formula; space group; case; functional; remark; result; measured
hexagonal Ti₆ZnAs₂; P-62m; -; r2SCAN+SOC; -; N(E) within ~0.2 eV of E_F 0.668 states/eV per atom; -
monoclinic CdGe₂I₆; C2/m; -; vdW-DF-C09; -; average electron effective mass 0.34 m₀; -
orthorhombic Mo₂RuAl; Immm; -; MS2; -; calculated energy gap 0.00 eV; -
tetragonal Pb₄ZnS₃Se₂; I4mm; -; HSE; -; calculated energy gap 0.92 eV; -
tetragonal AgLa₂; P4/mmm; -; MACE-MPA-0 (machine-learned potential); without LO-TO splitting; highest phonon wavenumber at q = 0 (without LO–TO splitting) 91 cm-1; -
monoclinic BaSrAg₂S₂Se; Cm; at 1 GPa; HSE; -; calculated energy gap 1.89 eV; -
Al5N4P; Imm2; -; HSE; -; mean atomic volume 11.9 Å³ per atom; -
tetragonal Ga₅NAs₄; I-4m2; -; r2SCAN+D4+SOC; -; mean atomic volume 19.8 Å³ per atom; -
MgTa2Sn; P4/mmm; -; SCAN; doubtful: it includes the strain energy of another functional's geometry; formation energy per atom 0.05 eV per atom; -
rhombohedral Ag₆As₂O₆SeS; R3; -; MN12-SX; -; calculated energy gap 1.54 eV; -
orthorhombic CaPtGe; Imm2; -; r2SCAN+SOC; -; mean atomic volume 19.7 Å³ per atom; CaPtGe (Pnma): volume 19.59 Å³/atom (diffraction)
monoclinic LaBiO₄; C2/c; -; r2SCAN+D4; -; mean atomic volume 14.7 Å³ per atom; -
hexagonal Ca₃As₂P; P-62m; -0.75% uniaxial strain along [0001]; r²SCAN; -; calculated energy gap 0.19 eV; -
hexagonal ZrPtZn; P-62m; -; TASK; -; N(E) within ~0.4 eV of E_F 0.555 states/eV per atom; -
orthorhombic Al₅Sn; Cmmm; -; GGA-PBEsol; without LO-TO splitting; highest phonon wavenumber at q = 0 (without LO–TO splitting) 288 cm-1; -
tetragonal AgLaCuGa₂; I-4m2; -; SOGGA11; -; formation energy per atom -0.43 eV per atom; -
HfAuAl; P63/mmc; on the lattice of NbAuAl; HSE; -; N(E) within ~0.2 eV of E_F 0.559 states/eV per atom; -
cubic Mg₂ScCu; F-43m; -; MACE-MPA-0 (machine-learned potential); -; softest optical mode frequency at q = 0 (negative if unstable) 99.09 cm-1; -
orthorhombic NbCoNiSi₂; F222; -; vdW-DF-C09; doubtful: it includes the strain energy of another functional's geometry; ΔE_mix vs. I4/mmm NbNi₂Si₂ and I4/mmm NbCo₂Si₂ 11.94 meV atom⁻¹; -
tetragonal Rh₂PdZn₃; P4/mmm; -; GGA-PBEsol; -; softest optical mode frequency at q = 0 (negative if unstable) 108.1 cm-1; -
tetragonal MnRh₂Al₃; P4/mmm; -; LDA (VWN); -; net spin moment 0.35 μ_B/atom; -
tetragonal PtAg₈; I4/mmm; -; GFN1-xTB (tight binding); without LO-TO splitting; highest phonon wavenumber at q = 0 (without LO–TO splitting) 159 cm-1; -
orthorhombic TaMo₂Pt; Ama2; -; GGA-PBEsol; -; "isotropic aggregate V_S 2.663 km/s; θ_D^el 354.2 K"; -
rhombohedral Ge₉C; R3m; +1.6% uniaxial strain along [0001]; HSE; -; calculated energy gap 0.00 eV; -
trigonal MgCd₅S₂Te₄; P3m1; at 1.5 GPa; HSE; without LO-TO splitting; highest phonon wavenumber at q = 0 (without LO–TO splitting) 377 cm-1; -
rhombohedral CsCu₂BiCl₆; R-3; at 0.5 GPa; r²SCAN; -; "cell parameter a 6.818 Å; lattice parameter c 24.09 Å; calculated density 3.502 g/cm^3; mean nearest-neighbor separation 2.387 Å; shortest Cu nearest-neighbour distance 2.215 Å; maximum first-shell bond length around copper 2.215 Å"; -
Ga2AlBN4; P3m1; -; GGA-PBEsol; -; B_0 214 GPa; -
Ti2FeIr2NiAl2; P-4m2; -; HSEsol; -; softest optical mode frequency at q = 0 (negative if unstable) 131.4 cm-1; -
rhombohedral In₂Al₃As₃P₂; R3m; +1% biaxial strain in the (0001) plane; SevenNet-l3i5 (machine-learned potential); -; mean atomic volume 25.1 Å³ per atom; -
monoclinic Sr₂CuSn₃; Cm; -; GGA-PBEsol; -; avg. NN distance at the Cu site (4 neighbors) 2.654 Å; -
triclinic Al₄Te₄BrClI₂; P1; -; r2SCAN+D3(BJ)-ATM; -; mean atomic volume 35.7 Å³ per atom; -
tetragonal LiBeSb; P4/nmm; -; r²SCAN; -; formation energy per atom -0.02 eV per atom; -